Relaxed structures from a DFT study of Mn on Cd's site in CdTe (F-43m)

They can include metastable forms and reference structures, such as a clean host or a free molecule. Learned potentials proposed many of the starting structures, and made any amorphous part.

A periodic cell (Cd26MnTe27, charge +3), relaxed in r2SCAN+rVV10 with forces of up to 0.11 eV/Å left:
54
Lattice="9.7754 0 -9.7754 0 9.7754 -9.7754 9.7754 9.7754 0" pbc="T T T"
Te 11.192 11.185 -18.135
Te 18.094 18.091 -18.095
Te 14.666 14.651 -17.922
Cd 13.042 16.298 -16.286
Te 8.161 11.378 -14.66
Te 14.664 11.401 -14.663
Te 11.407 14.656 -14.656
Te 17.923 14.652 -14.667
Te 14.665 17.922 -14.665
Te 11.396 8.155 -14.649
Cd 9.774 9.781 -12.996
Cd 13.032 13.036 -13.027
Cd 16.287 16.294 -13.039
Te 11.389 4.908 -11.39
Te 8.13 8.131 -11.418
Te 14.656 8.156 -11.39
Te 4.888 11.383 -11.39
Te 11.406 11.398 -11.407
Te 8.152 14.638 -11.4
Te 14.659 14.652 -11.402
Te 18.125 11.191 -11.198
Te 11.238 18.095 -11.226
Cd 9.774 6.575 -9.775
Cd 6.551 9.785 -9.778
Cd 13.001 9.787 -9.769
Cd 9.776 13.018 -9.774
Mn 9.772 19.52 -9.777
Cd 6.508 3.286 -9.725
Cd 3.26 6.527 -9.732
Te 8.158 4.907 -8.161
Te 4.895 8.157 -8.157
Te 14.661 11.382 -8.16
Te 11.395 14.64 -8.154
Te 11.417 8.13 -8.134
Te 8.144 11.396 -8.144
Cd 6.517 0.034 -6.517
Cd 3.263 3.274 -6.507
Cd 9.714 3.302 -6.489
Cd 0.046 6.528 -6.512
Cd 6.502 6.523 -6.502
Cd 3.255 9.754 -6.516
Cd 9.777 9.781 -6.55
Cd 6.523 13.037 -6.52
Te 4.886 4.881 -4.888
Te 8.156 8.151 -4.898
Te 11.389 11.377 -4.891
Cd 3.265 0.035 -3.261
Cd 0.056 3.291 -3.273
Cd 6.511 3.273 -3.267
Cd 3.278 6.524 -3.266
Cd 6.523 9.753 -3.255
Cd 9.737 6.531 -3.25
Cd 3.27 3.291 -0.051
Cd 6.523 6.527 -0.038

A periodic cell (Cd26MnTe27, charge +3, net moment 4 μB), relaxed in r2SCAN+rVV10:
54
Lattice="9.7754 0 -9.7754 0 9.7754 -9.7754 9.7754 9.7754 0" pbc="T T T"
Te 11.332 11.318 -17.992
Te 17.966 17.977 -17.954
Te 14.664 14.644 -17.928
Cd 9.785 6.544 -16.28
Cd 13.023 9.805 -16.295
Cd 9.778 13.027 -16.294
Cd 16.295 13.047 -16.298
Te 11.407 8.146 -14.652
Te 14.663 11.398 -14.662
Te 11.405 14.644 -14.661
Te 17.924 14.644 -14.665
Te 14.662 17.904 -14.665
Te 8.145 11.401 -14.649
Cd 13.037 6.528 -13.024
Cd 9.768 9.788 -13.017
Cd 16.302 9.799 -13.028
Cd 13.032 13.048 -13.026
Cd 16.29 16.291 -13.034
Te 11.4 4.868 -11.4
Te 8.137 8.123 -11.408
Te 14.664 8.141 -11.402
Te 4.894 11.398 -11.405
Te 11.403 11.392 -11.4
Te 14.662 14.645 -11.396
Te 8.154 14.67 -11.397
Te 11.362 17.978 -11.37
Te 17.989 11.318 -11.338
Cd 6.528 3.253 -9.764
Cd 13.026 3.251 -9.774
Cd 3.26 6.549 -9.772
Cd 9.775 6.53 -9.776
Cd 16.299 6.548 -9.767
Cd 6.524 9.786 -9.779
Cd 13.025 9.784 -9.771
Cd 9.773 13.046 -9.776
Mn 9.774 19.507 -9.776
Te 8.146 11.391 -8.151
Te 11.394 14.668 -8.156
Te 8.153 4.869 -8.147
Te 4.888 8.146 -8.143
Te 11.408 8.122 -8.143
Te 14.652 11.395 -8.146
Cd 6.51 0.032 -6.499
Cd 3.259 3.292 -6.523
Cd 6.518 6.526 -6.521
Cd 13.037 6.518 -6.518
Cd 9.777 9.785 -6.53
Te 4.886 4.886 -4.888
Te 8.143 8.14 -4.896
Te 11.403 11.396 -4.906
Cd 3.271 0.032 -3.272
Cd 0.01 3.252 -3.253
Cd 9.777 6.544 -3.264
Cd 6.519 3.294 -3.249

A periodic cell (Cd26MnTe27, charge +1, net moment 2 μB), relaxed in r2SCAN+rVV10 with forces of up to 0.17 eV/Å left:
54
Lattice="9.7754 0 -9.7754 0 9.7754 -9.7754 9.7754 9.7754 0" pbc="T T T"
Te 11.327 11.25 -17.995
Te 18.001 18.047 -17.994
Te 14.674 14.668 -17.931
Cd 9.786 6.563 -16.292
Cd 13.059 9.779 -16.262
Cd 9.796 13.005 -16.29
Te 14.671 11.425 -14.654
Te 11.399 14.67 -14.655
Te 17.926 14.66 -14.664
Te 14.661 17.912 -14.664
Te 11.412 8.144 -14.643
Te 8.155 11.4 -14.642
Cd 6.521 6.521 -13.027
Cd 9.779 9.776 -13.009
Cd 13.021 13.049 -13.022
Te 11.392 4.84 -11.38
Te 8.148 8.128 -11.402
Te 14.638 8.133 -11.409
Te 17.969 11.268 -11.359
Te 4.905 11.399 -11.394
Te 11.401 11.405 -11.401
Te 8.158 14.684 -11.392
Te 14.66 14.659 -11.397
Te 11.329 18.044 -11.327
Mn 9.776 0.017 -9.776
Cd 9.775 6.516 -9.774
Cd 3.256 6.564 -9.763
Cd 16.308 6.567 -9.778
Cd 6.541 9.776 -9.771
Cd 13.01 9.771 -9.778
Cd 3.256 13.002 -9.752
Cd 9.774 13.042 -9.775
Cd 16.293 13.008 -9.765
Te 8.169 4.84 -8.159
Te 14.633 11.399 -8.155
Te 11.388 14.689 -8.161
Te 4.905 8.147 -8.137
Te 11.4 8.125 -8.15
Te 8.149 11.405 -8.15
Cd 6.499 0.057 -6.496
Cd 3.248 3.294 -6.529
Cd 6.527 6.483 -6.531
Cd 13.032 6.519 -6.522
Cd 9.771 9.77 -6.54
Cd 6.529 13.049 -6.529
Te 4.886 4.879 -4.888
Te 8.139 8.13 -4.913
Te 11.397 11.399 -4.919
Cd 3.279 0.057 -3.276
Cd 6.487 9.744 -3.289
Cd 9.789 13.012 -3.26
Cd 6.528 3.292 -3.244
Cd 3.246 6.484 -3.245
Cd 9.772 6.563 -3.247

A periodic cell (Cd26MnTe27, charge +1, net moment 4 μB), relaxed in r2SCAN+rVV10:
54
Lattice="9.7754 0 -9.7754 0 9.7754 -9.7754 9.7754 9.7754 0" pbc="T T T"
Cd 13.023 13.026 -19.538
Te 11.335 11.328 -17.991
Te 17.956 17.961 -17.954
Te 14.66 14.655 -17.924
Cd 9.776 6.546 -16.29
Cd 13.023 9.806 -16.301
Cd 9.787 13.027 -16.302
Cd 16.294 13.051 -16.291
Te 11.413 8.143 -14.659
Te 8.154 11.396 -14.652
Te 14.663 11.405 -14.663
Te 11.403 14.656 -14.667
Te 17.923 14.659 -14.661
Te 14.663 17.922 -14.665
Cd 9.768 3.255 -13.024
Cd 6.515 6.529 -13.035
Cd 9.782 9.778 -13.021
Cd 16.303 9.801 -13.023
Cd 13.036 13.052 -13.031
Te 11.406 4.868 -11.405
Te 8.147 8.132 -11.403
Te 14.662 8.14 -11.411
Te 4.897 11.396 -11.395
Te 11.405 11.405 -11.405
Te 8.15 14.667 -11.4
Te 14.665 14.659 -11.401
Te 11.372 17.962 -11.37
Te 17.984 11.334 -11.341
Cd 3.259 6.546 -9.772
Cd 9.775 6.514 -9.775
Cd 16.296 6.542 -9.77
Cd 6.53 9.778 -9.767
Cd 13.022 9.774 -9.781
Cd 9.776 13.045 -9.772
Cd 16.301 13.029 -9.782
Mn 9.771 19.505 -9.779
Te 14.65 11.395 -8.156
Te 8.145 4.868 -8.145
Te 4.891 8.144 -8.136
Te 11.401 8.131 -8.147
Te 8.147 11.402 -8.143
Te 11.4 14.669 -8.149
Cd 6.518 0.036 -6.516
Cd 3.252 3.277 -6.524
Cd 6.517 6.517 -6.513
Cd 13.038 6.527 -6.515
Cd 9.77 9.774 -6.522
Te 4.886 4.87 -4.888
Te 8.139 8.138 -4.887
Te 11.396 11.396 -4.897
Cd 3.261 0.034 -3.257
Cd 3.261 6.518 -3.257
Cd 9.783 6.54 -3.255
Cd 6.524 3.277 -3.249

A periodic cell (Cd26MnTe27, charge -1, net moment 4 μB), relaxed in r2SCAN+rVV10:
54
Lattice="9.7754 0 -9.7754 0 9.7754 -9.7754 9.7754 9.7754 0" pbc="T T T"
Cd 13.017 13.026 -19.528
Te 11.337 11.338 -17.99
Te 17.98 17.96 -17.979
Te 14.657 14.664 -17.923
Cd 6.546 9.77 -16.317
Cd 13.02 9.81 -16.306
Cd 9.798 13.026 -16.307
Cd 16.285 13.053 -16.283
Cd 19.547 16.305 -16.303
Te 11.41 8.139 -14.67
Te 8.153 11.396 -14.668
Te 14.663 11.402 -14.663
Te 11.405 14.664 -14.67
Te 17.921 14.666 -14.656
Te 14.659 17.941 -14.661
Cd 6.509 6.535 -13.037
Cd 9.787 9.778 -13.035
Cd 16.311 9.808 -13.019
Cd 6.516 13.025 -13.035
Cd 19.533 13.03 -13.014
Cd 13.043 13.053 -13.041
Cd 9.785 16.304 -13.018
Te 11.407 4.88 -11.406
Te 8.147 8.145 -11.403
Te 14.674 8.14 -11.408
Te 4.881 11.397 -11.398
Te 11.41 11.404 -11.409
Te 8.145 14.647 -11.407
Te 14.665 14.668 -11.401
Te 17.985 11.345 -11.338
Te 11.341 17.968 -11.344
Cd 9.777 6.519 -9.774
Cd 6.515 9.779 -9.765
Cd 13.039 9.777 -9.784
Mn 19.545 9.775 -9.774
Cd 9.776 13.032 -9.774
Cd 16.309 13.03 -9.792
Cd 6.535 16.304 -9.767
Cd 13.015 16.31 -9.779
Te 14.67 11.396 -8.153
Te 8.146 4.879 -8.145
Te 4.879 8.14 -8.142
Te 11.403 8.146 -8.148
Te 8.14 11.405 -8.141
Te 11.407 14.647 -8.143
Cd 3.265 3.25 -6.514
Cd 6.517 6.524 -6.513
Cd 13.042 6.533 -6.511
Cd 9.767 9.779 -6.513
Te 4.888 4.876 -4.888
Te 8.143 8.139 -4.88
Te 11.396 11.4 -4.884
Cd 3.266 6.525 -3.259
Cd 3.228 0.001 -3.229

A periodic cell (Cd26MnTe27, net moment 5 μB), relaxed in r2SCAN+rVV10:
54
Lattice="9.7754 0 -9.7754 0 9.7754 -9.7754 9.7754 9.7754 0" pbc="T T T"
Cd 16.307 16.304 -19.544
Te 11.335 11.345 -17.986
Te 14.656 14.662 -17.925
Te 17.963 17.947 -17.95
Cd 9.786 6.528 -16.289
Cd 13.017 9.811 -16.305
Cd 9.788 13.034 -16.301
Cd 16.29 13.053 -16.291
Te 11.415 8.145 -14.661
Te 8.155 11.401 -14.658
Te 14.662 11.407 -14.663
Te 11.406 14.663 -14.667
Te 17.92 14.664 -14.659
Te 14.663 17.934 -14.664
Cd 9.77 3.261 -13.024
Cd 6.512 6.535 -13.036
Cd 9.783 9.778 -13.028
Cd 16.31 9.81 -13.019
Cd 13.04 13.053 -13.03
Te 11.406 4.886 -11.407
Te 8.146 8.143 -11.403
Te 14.676 8.145 -11.407
Te 4.88 11.397 -11.397
Te 11.41 11.402 -11.406
Te 8.145 14.649 -11.405
Te 14.668 14.665 -11.4
Te 11.366 17.946 -11.372
Te 17.987 11.351 -11.344
Cd 6.535 3.257 -9.784
Cd 13.015 3.254 -9.762
Cd 3.247 6.53 -9.772
Cd 9.776 6.521 -9.774
Cd 6.514 9.777 -9.77
Cd 13.037 9.776 -9.779
Cd 9.775 13.031 -9.774
Mn 9.772 19.506 -9.778
Te 14.668 11.395 -8.155
Te 8.144 4.885 -8.142
Te 4.877 8.145 -8.14
Te 11.404 8.142 -8.148
Te 8.138 11.402 -8.144
Te 11.403 14.648 -8.145
Cd 6.539 0.012 -6.526
Cd 3.266 3.254 -6.518
Cd 6.509 6.524 -6.514
Cd 13.042 6.535 -6.512
Cd 9.767 9.776 -6.52
Te 4.887 4.875 -4.888
Te 8.136 8.143 -4.885
Te 11.394 11.398 -4.894
Cd 6.511 3.255 -3.255
Cd 3.272 6.525 -3.255
Cd 9.772 6.527 -3.255
Cd 3.24 0.011 -3.247

A periodic cell (Cd26MnTe27, charge +2, net moment 1 μB), relaxed in r2SCAN+rVV10:
54
Lattice="9.7754 0 -9.7754 0 9.7754 -9.7754 9.7754 9.7754 0" pbc="T T T"
Te 11.232 11.282 -18.058
Te 18.016 18.026 -17.993
Te 14.65 14.641 -17.928
Cd 13.007 9.782 -16.309
Te 11.398 8.15 -14.66
Te 14.662 11.392 -14.664
Te 11.412 14.647 -14.666
Te 17.916 14.644 -14.658
Te 14.666 17.913 -14.665
Te 8.149 11.397 -14.64
Cd 6.517 6.523 -13.029
Cd 13.052 6.538 -13.034
Cd 9.779 9.779 -13.008
Cd 13.038 13.034 -13.024
Te 11.406 4.9 -11.408
Te 8.14 8.135 -11.407
Te 14.678 8.155 -11.395
Te 4.891 11.397 -11.396
Te 11.407 11.398 -11.404
Te 14.675 14.641 -11.398
Te 8.161 14.667 -11.392
Te 18.085 11.286 -11.264
Te 11.32 18.027 -11.337
Cd 3.253 6.529 -9.774
Cd 9.775 6.541 -9.774
Cd 16.298 6.529 -9.773
Cd 6.532 9.779 -9.774
Cd 13.02 9.78 -9.771
Cd 9.776 13.024 -9.774
Mn 9.775 19.458 -9.778
Cd 6.542 3.248 -9.749
Te 4.872 8.154 -8.156
Te 14.659 11.394 -8.152
Te 11.391 14.665 -8.162
Te 8.142 4.9 -8.143
Te 11.409 8.134 -8.147
Te 8.142 11.399 -8.149
Cd 6.516 0.038 -6.505
Cd 3.26 3.288 -6.527
Cd 9.738 3.275 -6.505
Cd 0.017 6.52 -6.503
Cd 6.502 6.539 -6.51
Cd 13.035 6.525 -6.518
Cd 9.774 9.779 -6.538
Cd 6.517 13.034 -6.519
Te 4.887 4.887 -4.888
Te 8.154 8.152 -4.891
Te 11.401 11.397 -4.912
Cd 3.264 0.041 -3.272
Cd 0.04 3.268 -3.262
Cd 9.764 6.526 -3.264
Cd 6.515 3.288 -3.245
Cd 6.546 9.783 -3.236
Cd 3.229 3.248 -0.019

A periodic cell (Cd26MnTe27, charge +2, net moment 5 μB), relaxed in r2SCAN+rVV10:
54
Lattice="9.7754 0 -9.7754 0 9.7754 -9.7754 9.7754 9.7754 0" pbc="T T T"
Cd 13.022 13.031 -19.539
Te 11.337 11.334 -17.987
Te 17.957 17.959 -17.954
Te 14.663 14.649 -17.926
Cd 9.772 6.544 -16.292
Cd 13.018 9.81 -16.305
Cd 9.788 13.033 -16.299
Cd 16.293 13.05 -16.292
Cd 13.041 16.3 -16.286
Te 11.409 8.139 -14.662
Te 8.151 11.398 -14.653
Te 14.661 11.397 -14.664
Te 11.403 14.649 -14.661
Te 17.924 14.649 -14.664
Te 14.663 17.914 -14.661
Cd 9.769 3.258 -13.024
Cd 13.036 6.527 -13.031
Cd 9.777 9.783 -13.025
Cd 16.307 9.809 -13.02
Cd 13.036 13.051 -13.029
Cd 16.288 16.297 -13.036
Te 11.406 4.869 -11.406
Te 8.143 8.123 -11.407
Te 14.664 8.139 -11.408
Te 4.893 11.397 -11.401
Te 11.402 11.394 -11.402
Te 14.664 14.648 -11.397
Te 8.15 14.664 -11.403
Te 11.373 17.958 -11.367
Te 17.983 11.338 -11.343
Cd 6.531 3.256 -9.778
Cd 3.257 6.542 -9.776
Cd 9.777 6.521 -9.775
Cd 16.298 6.545 -9.767
Cd 6.522 9.783 -9.775
Cd 13.029 9.784 -9.774
Cd 9.775 13.053 -9.775
Mn 9.771 19.51 -9.779
Te 8.146 11.394 -8.15
Te 8.147 4.869 -8.143
Te 4.886 8.14 -8.14
Te 11.407 8.123 -8.144
Te 14.656 11.394 -8.149
Te 11.4 14.662 -8.149
Cd 6.519 0.029 -6.512
Cd 3.255 3.281 -6.521
Cd 6.519 6.528 -6.516
Cd 9.774 9.783 -6.524
Te 4.886 4.878 -4.888
Te 8.142 8.139 -4.887
Te 11.399 11.396 -4.897
Cd 3.258 0.029 -3.259
Cd 6.522 3.284 -3.252
Cd 9.785 6.546 -3.254

A periodic cell (Cd63MnTe64, net moment 5 μB), relaxed in r2SCAN+rVV10:
128
Lattice="-13.0339 0 13.0339 0 13.0339 13.0339 -13.0339 13.0339 0" pbc="T T T"
Cd -13.03 9.792 3.25
Cd -16.268 13.036 3.24
Cd -9.775 6.517 3.256
Cd -6.524 9.781 3.254
Te -4.885 4.88 4.886
Te -8.145 8.14 4.888
Te -11.399 11.41 4.883
Te -14.654 14.66 4.884
Cd -13.035 6.517 6.519
Cd -6.516 6.513 6.516
Cd -16.291 9.78 6.513
Cd -9.772 9.78 6.516
Cd -3.26 9.78 6.519
Cd -19.55 13.031 6.517
Cd -13.031 13.033 6.517
Cd -16.29 16.289 6.515
Te -8.147 4.88 8.147
Te -11.401 8.142 8.146
Te -4.887 8.139 8.146
Te -14.661 11.4 8.147
Te -8.139 11.402 8.149
Te -17.921 14.658 8.148
Te -11.401 14.658 8.146
Te -14.662 17.916 8.146
Cd -13.039 3.245 9.793
Cd -16.293 6.521 9.774
Cd -9.773 6.518 9.777
Cd -19.556 9.781 9.775
Cd -13.033 9.776 9.776
Cd -6.507 9.781 9.78
Cd -16.292 13.033 9.776
Cd -9.773 13.034 9.777
Cd -19.556 16.288 9.779
Cd -13.033 16.291 9.776
Cd -16.291 19.551 9.778
Cd -9.776 19.555 9.777
Te -11.405 4.882 11.405
Te -14.662 8.142 11.405
Te -8.141 8.144 11.405
Te -17.924 11.401 11.405
Te -11.403 11.4 11.405
Te -4.875 11.409 11.406
Te -21.189 14.659 11.409
Te -14.663 14.658 11.406
Te -8.142 14.657 11.406
Te -17.923 17.915 11.405
Te -11.403 17.915 11.405
Te -14.66 21.18 11.408
Cd -16.267 3.242 13.024
Cd -9.8 3.241 13.043
Cd -13.034 6.514 13.033
Cd -22.826 9.793 13.03
Cd -16.293 9.776 13.032
Cd -9.774 9.776 13.034
Cd -19.557 13.033 13.033
Cd -13.033 13.034 13.034
Cd -6.51 13.033 13.033
Cd -16.294 16.291 13.034
Cd -9.773 16.291 13.033
Cd -19.551 19.55 13.037
Cd -13.034 19.55 13.034
Cd -16.274 22.826 13.04
Mn -13.036 26.04 13.03
Te -24.505 14.603 14.6
Te -14.61 24.478 14.617
Te -14.66 4.881 14.662
Te -17.924 8.144 14.663
Te -11.405 8.142 14.66
Te -21.19 11.409 14.663
Te -14.664 11.4 14.662
Te -8.143 11.401 14.661
Te -17.926 14.658 14.661
Te -11.403 14.657 14.663
Te -4.878 14.66 14.659
Te -21.193 17.909 14.658
Te -14.663 17.915 14.663
Te -8.143 17.915 14.663
Te -17.912 21.184 14.657
Te -11.406 21.18 14.662
Cd -16.292 6.517 16.29
Cd -9.775 6.521 16.291
Cd -13.035 9.775 16.29
Cd -6.51 9.782 16.29
Cd -16.295 13.035 16.29
Cd -9.774 13.033 16.291
Cd -22.833 13.059 16.269
Cd -26.058 16.277 16.271
Cd -19.553 16.296 16.289
Cd -13.033 16.291 16.292
Cd -6.511 16.288 16.288
Cd -16.289 19.556 16.291
Te -14.665 8.143 17.923
Te -17.925 11.402 17.92
Te -11.406 11.4 17.92
Te -21.191 14.66 17.911
Te -14.665 14.658 17.921
Te -8.144 14.658 17.92
Te -24.44 17.908 17.908
Te -17.922 17.92 17.918
Te -11.404 17.916 17.923
Te -21.178 21.182 17.917
Te -14.655 21.185 17.915
Te -17.91 24.444 17.912
Cd -13.032 6.515 19.548
Cd -16.291 16.296 19.55
Cd -19.551 19.555 19.549
Cd -9.775 9.78 19.552
Cd -19.551 13.043 19.55
Cd -13.036 13.033 19.55
Cd -22.809 16.296 19.551
Cd -9.776 16.289 19.552
Te -14.664 11.408 21.185
Te -17.909 14.659 21.19
Te -11.41 14.659 21.183
Te -21.177 17.919 21.182
Te -14.66 17.909 21.192
Te -24.442 21.181 21.184
Te -17.924 21.181 21.178
Te -21.19 24.443 21.188
Cd -13.032 9.789 22.818
Cd -9.798 13.035 22.826
Cd -16.268 13.057 22.83
Cd -19.547 16.295 22.812
Te -17.907 17.91 24.443
Te -21.188 21.186 24.444
Te -14.598 14.607 24.496
Te -24.49 24.478 24.484
Cd -19.55 19.551 26.064

A periodic cell (Cd26MnTe27, net moment 5 μB), relaxed in HSE06:
54
Lattice="9.7754 0 -9.7754 0 9.7754 -9.7754 9.7754 9.7754 0" pbc="T T T"
Cd 16.302 16.302 -19.545
Te 11.351 11.358 -17.971
Te 14.655 14.659 -17.927
Te 17.952 17.939 -17.942
Cd 9.783 6.526 -16.288
Cd 13.02 9.805 -16.303
Cd 16.291 13.05 -16.291
Te 11.412 8.145 -14.662
Te 8.153 11.401 -14.66
Te 14.662 11.404 -14.663
Te 11.403 14.66 -14.669
Te 17.923 14.66 -14.657
Te 14.663 17.932 -14.663
Cd 9.773 3.26 -13.022
Cd 6.514 6.532 -13.034
Cd 9.781 9.779 -13.029
Cd 16.307 9.804 -13.021
Cd 6.514 13.033 -13.03
Cd 13.038 13.05 -13.031
Te 11.406 4.886 -11.406
Te 8.146 8.144 -11.402
Te 14.673 8.145 -11.405
Te 4.881 11.399 -11.4
Te 11.41 11.401 -11.405
Te 17.97 11.365 -11.359
Te 8.146 14.655 -11.404
Te 14.669 14.66 -11.398
Te 11.376 17.939 -11.381
Cd 6.534 3.257 -9.779
Cd 13.017 3.255 -9.767
Cd 3.252 6.527 -9.773
Cd 9.776 6.521 -9.774
Cd 6.513 9.778 -9.771
Cd 13.038 9.778 -9.777
Cd 9.776 13.034 -9.774
Mn 9.771 19.514 -9.779
Te 14.668 11.398 -8.152
Te 8.145 4.886 -8.143
Te 4.879 8.145 -8.142
Te 11.403 8.143 -8.148
Te 8.139 11.401 -8.145
Te 11.403 14.654 -8.146
Cd 6.533 0.012 -6.523
Cd 3.262 3.256 -6.518
Cd 9.783 3.258 -6.527
Cd 6.511 6.525 -6.514
Cd 13.039 6.532 -6.514
Cd 9.77 9.778 -6.519
Te 4.886 4.876 -4.888
Te 8.14 8.144 -4.885
Te 11.396 11.4 -4.891
Cd 3.269 6.526 -3.256
Cd 9.774 6.525 -3.257
Cd 3.244 0.011 -3.25

A periodic cell (Cd26MnTe27, charge +3), relaxed in HSE06:
54
Lattice="9.7754 0 -9.7754 0 9.7754 -9.7754 9.7754 9.7754 0" pbc="T T T"
Te 11.236 11.261 -18.084
Te 18.063 18.053 -18.06
Te 14.661 14.638 -17.934
Cd 12.992 9.798 -16.332
Cd 16.29 13.055 -16.287
Cd 13.046 16.298 -16.28
Te 11.403 8.144 -14.659
Te 8.148 11.391 -14.662
Te 14.661 11.373 -14.664
Te 11.394 14.641 -14.663
Te 17.934 14.641 -14.663
Te 14.665 17.921 -14.663
Cd 13.039 6.527 -13.032
Cd 9.768 9.796 -13.028
Cd 16.332 9.798 -12.994
Cd 13.039 13.055 -13.036
Cd 16.283 16.294 -13.045
Te 11.396 4.889 -11.396
Te 8.135 8.125 -11.413
Te 14.664 8.143 -11.4
Te 4.888 11.394 -11.403
Te 11.405 11.384 -11.405
Te 8.149 14.647 -11.403
Te 14.664 14.64 -11.39
Te 11.268 18.055 -11.261
Te 18.083 11.264 -11.244
Cd 6.539 3.247 -9.753
Cd 3.242 6.547 -9.761
Cd 16.315 6.55 -9.782
Cd 9.774 6.553 -9.775
Cd 6.521 9.798 -9.784
Cd 13.031 9.799 -9.764
Cd 9.776 13.05 -9.774
Mn 9.772 19.525 -9.778
Te 8.153 4.889 -8.153
Te 4.888 8.146 -8.147
Te 11.413 8.123 -8.138
Te 8.145 11.383 -8.145
Te 14.662 11.392 -8.145
Te 11.4 14.647 -8.148
Cd 6.535 0.014 -6.534
Cd 3.261 3.267 -6.511
Cd 9.756 3.252 -6.534
Cd 0.015 6.548 -6.534
Cd 6.514 6.527 -6.514
Cd 9.783 9.796 -6.519
Te 4.887 4.883 -4.888
Te 8.149 8.141 -4.888
Te 11.403 11.39 -4.888
Cd 6.513 3.268 -3.263
Cd 3.245 0.015 -3.241
Cd 0.023 3.25 -3.239
Cd 9.768 6.553 -3.232
Cd 3.233 3.247 -0.016

A periodic cell (Cd26MnTe27, charge +1, net moment 2 μB), relaxed in HSE06:
54
Lattice="9.7754 0 -9.7754 0 9.7754 -9.7754 9.7754 9.7754 0" pbc="T T T"
Cd 13.031 13.019 -19.528
Te 11.35 11.32 -17.976
Te 17.96 18 -17.975
Te 14.669 14.662 -17.928
Cd 9.772 6.567 -16.302
Cd 13.041 9.781 -16.281
Cd 9.796 13.02 -16.293
Cd 16.303 13.055 -16.294
Te 14.661 11.414 -14.664
Te 11.399 14.662 -14.659
Te 17.939 14.666 -14.665
Te 14.664 17.916 -14.662
Te 11.412 8.135 -14.647
Te 8.152 11.402 -14.646
Cd 6.52 6.514 -13.029
Cd 9.78 9.774 -13.018
Cd 19.54 13.013 -13.022
Cd 13.031 13.056 -13.023
Te 11.398 4.842 -11.396
Te 8.148 8.125 -11.401
Te 14.65 8.133 -11.411
Te 4.902 11.4 -11.397
Te 11.4 11.408 -11.402
Te 8.154 14.685 -11.397
Te 14.659 14.667 -11.386
Te 11.353 17.996 -11.369
Te 17.98 11.296 -11.345
Cd 9.774 6.503 -9.776
Cd 3.246 6.567 -9.775
Cd 16.305 6.561 -9.769
Cd 6.532 9.774 -9.769
Cd 13.019 9.772 -9.782
Cd 16.304 13.013 -9.787
Cd 9.776 13.053 -9.774
Mn 9.774 19.538 -9.777
Te 8.153 4.841 -8.153
Te 11.4 8.125 -8.151
Te 14.648 11.397 -8.155
Te 11.394 14.687 -8.154
Te 4.901 8.136 -8.138
Te 8.148 11.408 -8.149
Cd 6.511 0.045 -6.508
Cd 3.245 3.291 -6.531
Cd 6.527 6.493 -6.529
Cd 13.035 6.516 -6.518
Cd 9.768 9.771 -6.53
Te 4.886 4.87 -4.889
Te 8.138 8.131 -4.902
Te 11.396 11.398 -4.904
Cd 3.267 0.045 -3.265
Cd 6.509 9.77 -3.267
Cd 6.529 3.292 -3.243
Cd 3.248 6.494 -3.245
Cd 9.782 6.558 -3.249

A periodic cell (Cd26MnTe27, charge +2, net moment 1 μB), relaxed in HSE06:
54
Lattice="9.7754 0 -9.7754 0 9.7754 -9.7754 9.7754 9.7754 0" pbc="T T T"
Te 11.305 11.311 -18.011
Te 17.965 17.975 -17.961
Te 14.654 14.643 -17.926
Cd 9.787 6.534 -16.278
Cd 13.011 9.796 -16.308
Te 11.4 8.147 -14.658
Te 8.146 11.4 -14.651
Te 14.662 11.39 -14.662
Te 11.402 14.646 -14.663
Te 17.923 14.643 -14.659
Te 14.663 17.906 -14.662
Cd 6.524 6.52 -13.026
Cd 13.044 6.535 -13.031
Cd 9.774 9.784 -13.017
Cd 16.313 9.794 -13.019
Cd 13.032 13.036 -13.03
Te 11.402 4.883 -11.399
Te 8.142 8.134 -11.406
Te 14.668 8.147 -11.399
Te 4.889 11.4 -11.404
Te 11.404 11.399 -11.401
Te 14.67 14.643 -11.398
Te 8.154 14.672 -11.395
Te 11.359 17.98 -11.365
Te 18.014 11.321 -11.323
Cd 3.264 6.536 -9.768
Cd 9.777 6.536 -9.774
Cd 16.292 6.535 -9.772
Cd 6.527 9.784 -9.779
Cd 13.024 9.783 -9.773
Cd 9.772 13.036 -9.779
Mn 9.77 19.504 -9.776
Cd 6.538 3.253 -9.749
Te 4.883 8.15 -8.151
Te 11.391 14.673 -8.16
Te 8.154 4.883 -8.147
Te 11.408 8.135 -8.144
Te 8.145 11.399 -8.149
Te 14.66 11.398 -8.147
Cd 6.514 0.027 -6.499
Cd 3.261 3.29 -6.523
Cd 9.763 3.255 -6.518
Cd 6.511 6.534 -6.514
Cd 13.031 6.519 -6.521
Cd 9.775 9.782 -6.533
Cd 6.515 13.036 -6.523
Te 4.886 4.887 -4.889
Te 8.149 8.145 -4.891
Te 11.404 11.4 -4.904
Cd 3.271 0.03 -3.27
Cd 0.031 3.259 -3.252
Cd 9.771 6.536 -3.263
Cd 6.519 3.287 -3.248
Cd 3.24 3.246 -0.006
